Simulation summary

Q: What does WC give for L10 PtNi (+2.4% (100) biaxial strain, out-of-plane dimension fixed)?
A: The density of states within about 0.2 eV of the Fermi level is 1.567 states/eV per atom, the mean Fermi velocity is 3.057 10⁵ m/s, the spin polarisation near the Fermi level is -49.54 % and the largest spin moment on one atom is 0.719 μB.
Experiment gives unstrained Ni0.5Pt0.5 (alloy, Fm-3m) an ordered moment of 0.28 μB (for Ni, magnetic diffuse neutron scattering).

Q: What does GGA-PBEsol give for rhombohedral HfVCN (R3m) (under uniaxial strain of +1.5% in the [1$\bar{1}$00] direction)?
A: The density of states within about 0.2 eV of the Fermi level is 0.453 states/eV per atom, the mean Fermi velocity is 4.008 10⁵ m/s, the energy relative to the unstrained cell is 3.143 meV/atom and the uniaxial stress, positive in tension is 6.594 GPa.

Q: What does r2SCAN meta-GGA give for NaCl-type ZrS (remark: doubtful)?
A: The density of states within about 0.2 eV of the Fermi level is 0.678 states/eV per atom.

Q: What does BLYP give for orthorhombic CuAgRh$_{4}$ (Amm2) (in the Co$_{4}$AgCu lattice)?
A: The density of states within about 0.2 eV of the Fermi level is 1.424 states/eV per atom.